Crystal  Symmetry  Case  Functional  Result  expt.
C15 LaPt₂  Fd-3m, cubic  compare: mixture  RPBE  volume V from the Hammer–Hansen–Nørskov functional (RPBE) 20.70 Å^3/atom; RPBE formation energy -1.060 eV atom⁻¹  volume = 19.43 Å³/atom (diffraction)
actinium tin iodide (Ac₃SnI₃)  I4₁32, cubic  compare: elements  RPBE  volume V from the Hammer–Hansen–Nørskov functional (RPBE) 46.25 Å^3/atom; RPBE formation energy -1.144 eV atom⁻¹  -
molybdenum rhodium phosphide (MoRhP)  Pnma, orthorhombic  compare: mixture  RPBE  volume V from the Hammer–Hansen–Nørskov functional (RPBE) 13.95 Å^3/atom; RPBE formation energy -0.579 eV atom⁻¹  -
HS₂Sb  Pnma, orthorhombic  compare: mixture  RPBE  volume V from the Hammer–Hansen–Nørskov functional (RPBE) 30.03 Å^3/atom; RPBE formation energy -0.198 eV atom⁻¹  -
Ga2GeSe  I-42d  compare: mixture  RPBE  volume V from the Hammer–Hansen–Nørskov functional (RPBE) 25.81 Å^3/atom; RPBE formation energy -0.283 eV atom⁻¹  -
TiCo₅ intermetallic  Cmmm, orthorhombic  compare: mixture  RPBE  volume V from the Hammer–Hansen–Nørskov functional (RPBE) 11.81 Å^3/atom; RPBE formation energy -0.138 eV atom⁻¹; maximum local magnetic moment (RPBE) 1.56 μB  -
Zr₄Ir intermetallic  I4/m, tetragonal  compare: mixture  RPBE  volume V from the Hammer–Hansen–Nørskov functional (RPBE) 21.31 Å^3/atom; RPBE formation energy -0.374 eV atom⁻¹  -
LaPtGe  I41md  compare: elements  RPBE  volume V from the Hammer–Hansen–Nørskov functional (RPBE) 23.89 Å^3/atom; RPBE formation energy -1.090 eV atom⁻¹  -
Mg₄PtCu intermetallic  I422, tetragonal  compare: mixture  RPBE  volume V from the Hammer–Hansen–Nørskov functional (RPBE) 19.19 Å^3/atom; RPBE formation energy -0.411 eV atom⁻¹  -
rocksalt titanium(III) nitride  Fm-3m, cubic  compare: elements  RPBE  volume V from the Hammer–Hansen–Nørskov functional (RPBE) 9.76 Å^3/atom; RPBE formation energy -1.522 eV atom⁻¹  volume = 9.51 Å³/atom (diffraction), formation enthalpy = -80.5 kcal/mol (face-centred cubic)
Ag₆ZnAl intermetallic  P-6m2, hexagonal  compare: mixture  RPBE  volume V from the Hammer–Hansen–Nørskov functional (RPBE) 17.76 Å^3/atom; RPBE formation energy -0.033 eV atom⁻¹  -